Crystal  Symmetry  Case  Functional  Remark  Result  experimental value
LiAl₃  -  thin film exposing the (111) face, about 12 Å thick  revPBE  doubtful  near-Fermi-level density of states (DOS, window half-width ≈ 0.2 eV) 0.401 states/eV per atom  -
(001)-oriented FeB-type TiSi surface  Pnma  19.9 Å film  DFT (PBEsol)  -  near-Fermi-level density of states (DOS, window half-width ≈ 0.2 eV) 0.590 states/eV per atom  -
(112̄0)-oriented ordered TaAs₀.₅P₀.₅ surface  P6̄m2  8.3 Å film  DFT (PBEsol)  -  near-Fermi-level density of states (DOS, window half-width ≈ 0.2 eV) 0.471 states/eV per atom  -
(001)-oriented C49 ZrSi₂ surface  -  5.5 Å film  DFT (r2SCAN)  -  near-Fermi-level density of states (DOS, window half-width ≈ 0.2 eV) 0.472 states/eV per atom  -
CuSb₂GaSe₅  P3m1  -  DFT (PBE)  -  near-Fermi-level density of states (DOS, window half-width ≈ 0.2 eV) 0.203 states/eV per atom  -
Pd  Fm-3m  (001) surface, 13.7 Å film  rVV10  -  near-Fermi-level density of states (DOS, window half-width ≈ 0.2 eV) 2.148 states/eV per atom  -
(100)-oriented InBi surface  P4/nmm  12.4 Å film  DFT (PBE)  doubtful  near-Fermi-level density of states (DOS, window half-width ≈ 0.2 eV) 0.567 states/eV per atom  -
VPtNi  Imm2  (010) surface, 3.7 Å film  DFT (PBE)  -  near-Fermi-level density of states (DOS, window half-width ≈ 0.2 eV) 2.159 states/eV per atom  -
(110)-oriented Ti₃Co₂NiSi₃ surface  Amm2  7.0 Å film  DFT (PBE)  -  near-Fermi-level density of states (DOS, window half-width ≈ 0.2 eV) 0.875 states/eV per atom  -
(100)-oriented ThMn₂Ge₂ surface  I4/mmm  8.0 Å film  DFT (PBEsol)  -  near-Fermi-level density of states (DOS, window half-width ≈ 0.2 eV) 0.756 states/eV per atom; spin polarization near the Fermi level -14.16 %; maximum atom-resolved spin moment 2.480 μB  -
AgSe  F-43m  (110) surface, 12.4 Å film  DFT (PBE)  -  near-Fermi-level density of states (DOS, window half-width ≈ 0.2 eV) 0.919 states/eV per atom  -
L10 CoPt  -  -  DFT (PBEsol)  -  near-Fermi-level density of states (DOS, window half-width ≈ 0.2 eV) 1.090 states/eV per atom; average band velocity magnitude at EF 3.950 10⁵ m/s; spin polarization near the Fermi level -62.47 %; maximum atom-resolved spin moment 1.838 μB  ordered moment = 1.7 μB (for Co, on a powder)
hcp Ni  -  -  WC  -  near-Fermi-level density of states (DOS, window half-width ≈ 0.2 eV) 2.049 states/eV per atom; average band velocity magnitude at EF 2.103 10⁵ m/s; spin polarization near the Fermi level -83.15 %; maximum atom-resolved spin moment 0.657 μB  Ni (Fm-3m): ordered moment = 0.6 μB (for Ni, reduced to saturation at 0 K)
(110)-oriented B19 Mg₀.₅Cd₀.₅ surface  -  4.1 Å film  DFT (LDA)  -  near-Fermi-level density of states (DOS, window half-width ≈ 0.2 eV) 0.474 states/eV per atom  -
CuAl4  -  (001) film, about 12 Å thick ({311} on the underlying cubic axes)  DFT (PBEsol)  -  near-Fermi-level density of states (DOS, window half-width ≈ 0.2 eV) 0.402 states/eV per atom  -
AgInTe2  R-3m  -  DFT (PBEsol)  -  near-Fermi-level density of states (DOS, window half-width ≈ 0.2 eV) 0.536 states/eV per atom; average band velocity magnitude at EF 6.517 10⁵ m/s  -
(112̄0)-oriented TaMoC₂ surface  P6̄m2  4.4 Å film  DFT (PBEsol)  -  near-Fermi-level density of states (DOS, window half-width ≈ 0.2 eV) 0.666 states/eV per atom  -
LaAl2Ge2  P-3m1  -  MS2  -  near-Fermi-level density of states (DOS, window half-width ≈ 0.2 eV) 0.369 states/eV per atom  -
(110)-oriented AlSb surface  Cmcm  8.4 Å film  DFT (PBEsol)  -  near-Fermi-level density of states (DOS, window half-width ≈ 0.2 eV) 0.378 states/eV per atom  -
NiTeSe  P3m1  -  r2SCAN+rVV10  -  near-Fermi-level density of states (DOS, window half-width ≈ 0.2 eV) 0.442 states/eV per atom; average band velocity magnitude at EF 5.612 10⁵ m/s  -
MoTe2  P21/m  sheet, 1 layer  DFT (PBE)  -  near-Fermi-level density of states (DOS, window half-width ≈ 0.2 eV) 0.258 states/eV per atom  -
(112̄0)-oriented 3R-CaSi₂ surface  R3̄m  5.7 Å film  DFT (r2SCAN)  -  near-Fermi-level density of states (DOS, window half-width ≈ 0.2 eV) 0.395 states/eV per atom  -
CaLi₂  -  thin film exposing the (101̄0) face, about 11 Å thick, with Sr for the outermost Ca  r2SCAN+SOC  -  near-Fermi-level density of states (DOS, window half-width ≈ 0.2 eV) 0.715 states/eV per atom  -
FeSb2  Pnnm  (001) surface, 7.8 Å film  PW91  doubtful  near-Fermi-level density of states (DOS, window half-width ≈ 0.2 eV) 0.865 states/eV per atom  -
(001)-oriented YGe₃ surface  Cmcm  3.9 Å film  DFT (r2SCAN)  -  near-Fermi-level density of states (DOS, window half-width ≈ 0.2 eV) 0.369 states/eV per atom  -
(112̄0)-oriented TiO surface  P6̄m2  5.6 Å film  DFT (PBEsol)  -  near-Fermi-level density of states (DOS, window half-width ≈ 0.2 eV) 0.974 states/eV per atom  -
(110)-oriented CsCl-type MgAu surface  -  6.9 Å film  PBE+D3  -  near-Fermi-level density of states (DOS, window half-width ≈ 0.2 eV) 0.406 states/eV per atom  -
(001)-oriented Mo₂Fe surface  Fmmm  19.3 Å film  DFT (PBE)  -  near-Fermi-level density of states (DOS, window half-width ≈ 0.2 eV) 0.835 states/eV per atom; spin polarization near the Fermi level 3.70 %; maximum atom-resolved spin moment 2.366 μB  -
AuCuSn2  -  (10-10) film, about 7 Å thick  DFT (r2SCAN)  doubtful  near-Fermi-level density of states (DOS, window half-width ≈ 0.2 eV) 0.556 states/eV per atom  -
costibite CoSbS  Pmn2₁  -  DFT (r2SCAN)  doubtful  near-Fermi-level density of states (DOS, window half-width ≈ 0.2 eV) 0.086 states/eV per atom  -
AuSb2  Pa-3  (001) surface, 13.6 Å film  DFT (r2SCAN)  -  near-Fermi-level density of states (DOS, window half-width ≈ 0.2 eV) 0.359 states/eV per atom  -
MnVBi₂  P3̄m1  -  DFT (PBE)  -  near-Fermi-level density of states (DOS, window half-width ≈ 0.2 eV) 0.925 states/eV per atom; average band velocity magnitude at EF 2.717 10⁵ m/s; spin polarization near the Fermi level 43.50 %; maximum atom-resolved spin moment 3.390 μB  -